Computed values

compound; symmetry; case; experiment; method; remark; result
wurtzite InN; P63mc; Co substituting for In, 1 in 18; -; PET-OMat-S (machine-learned potential); -; energy of substitution 1.9 eV
TiMo3Se5Te3; P1; point defect Se_i^{0}, 24-atom supercell, referenced to the pure elements; -; rVV10; -; defect formation enthalpy ΔHf 1.8 eV
Sn2GeSi2; C2/m; P substituting for Ge, 1 in 6; -; r2SCAN meta-GGA; -; energy of substitution 0.3 eV
(010)-oriented Y6C2N surface; C2/m; 3.5 Å thick layer; -; r2SCAN+SOC; -; electron work function 2.8 eV
Mg-Zr-Au compound MgZrAu6; C2/m; point defect Ta_Zr, 1 out of 4; -; r2SCAN+SOC; doubtful: it includes the strain energy of another functional's geometry; energy of substitution 2.0 eV
(100)-oriented Si2GeSn surface; Ama2; hydrogen-terminated film, 8.0 Å thick; -; TPSS; -; electron affinity (EA) 3.6 eV
PtInF6 (platinum indium fluoride); C2/m; 2D sheet, 1L; -; MVS; -; electron work function 6.3 eV
Mn-Fe-Ni compound MnFe2Ni3; Amm2; (110) face, 3.7 Å thick layer; -; r2SCAN meta-GGA; -; total magnetic moment per atom 2.1 μB/atom
Zn2Al3GaSe8 (zinc aluminum gallium selenide); R-3m; -; -; evGW0@PBEsol; -; calculated bandgap 1.6 eV
Hf-Re-W-Pt compound Hf6Re2WPt3; Cmmm; -; -; PET-OMat-S (machine-learned potential); -; formation enthalpy -0.7 eV atom⁻¹
Ga4PSb3; R3m; -; -; r2SCAN+SOC; -; D(E) averaged from about 0.4 eV below to about 0.4 eV above EF 0.038 states/eV per atom
InAl4N5 (indium aluminum nitride); I-4; (100) face, 3.5 Å thick layer; -; PBEsol+D3; doubtful: it includes the strain energy of another functional's geometry; surface energy γ 3.8 J m⁻²
Ba-Pd-In compound Ba2Pd3In; R-3m; -; -; r2SCAN meta-GGA; -; "lattice parameter a 6.092 Å; c-axis lattice parameter 13.27 Å"
Pt-Ni compound Pt8Ni; I4/mmm; -; -; MEAM (force field); without LO-TO splitting; ω_max(Γ) 186 cm-1
Ba2Ir3AgSn4; P-4m2; neutral Sn vacancy (site 3 of 3), 30-atom cell, from the pure elements; -; PET-MAD-S 1.6 (machine-learned potential); -; defect formation enthalpy ΔHf 1.6 eV
HfPtS4 (hafnium platinum sulfide); P-3m1; point defect V_S^{0} (next to 3 Hf), 24-atom supercell, referenced to the pure elements; -; PET-OMat-S+D3(BJ) (machine-learned potential); -; defect formation enthalpy ΔHf 4.1 eV
Ti5CrRh4; P4/mmm; (110) surface, 4.2 Å film; -; PBEsol+DMFT; -; "maximum long-time d-shell magnetic moment in the paramagnetic phase 0.689 μB; largest instantaneous d-shell magnetic moment 2.182 μB; quasiparticle mass renormalization 1.283"
ZrZnInAl; Pmmm; Au substituting for Zn, 1 in 8; -; MACE-MPA-0 (machine-learned potential); -; energy of substitution -0.4 eV
CsNpCuS3 (cesium neptunium copper sulfide); Cmcm; -; a = 3.964, b = 15.162, c = 10.203 Å (100 K, diffraction, on the paper's own axes); DFT (PBEsol); -; "lattice parameter a 3.924 Å; b lattice parameter 15.11 Å; c-axis lattice parameter 10.07 Å; ρ 5.892 g/cc; average nearest-neighbor distance 2.545 Å; average bond length from Cs to its 13 closest atoms 3.709 Å"
9R-BaRuO3; R-3m; Mg substituting for Ru (site 2 of 2), 1 in 6; -; r2SCAN meta-GGA; -; "lattice parameter a 5.760 Å; c-axis lattice parameter 21.59 Å; mean distance between the dopant and its 6 nearest neighbours 2.064 Å; relative change in mean atomic volume 0.295 %"
Ni3Si4 (nickel silicide); R-3m; (11-20) face, 9.0 Å thick layer; -; r2SCAN meta-GGA; -; D(E) averaged from about 0.2 eV below to about 0.2 eV above EF 0.335 states/eV per atom
MoMnAs (molybdenum manganese arsenide); -; film, in (110) orientation,, approximately 8 Å thick, indexed in the ordered unit cell, with Cr on the outermost Mn sites; -; DFT (PBEsol); -; "average nearest-neighbor distance 2.373 Å; thickness excluding van der Waals radii 6.042 Å; first-neighbor distance from a substitutional site to the film's host atoms 2.415 Å"
Y2MnZrS6 (yttrium manganese zirconium sulfide); R3; point defect Zr_Y^{0} (site 2 of 2), 30-atom supercell, referenced to the pure elements; -; r2SCAN meta-GGA; -; defect formation enthalpy ΔHf 1.8 eV
Ru-Ni-Al compound Ru2NiAl3; P4/mmm; (110) face, 8.4 Å thick layer; -; MGGAC; -; calculated bandgap 0.0 eV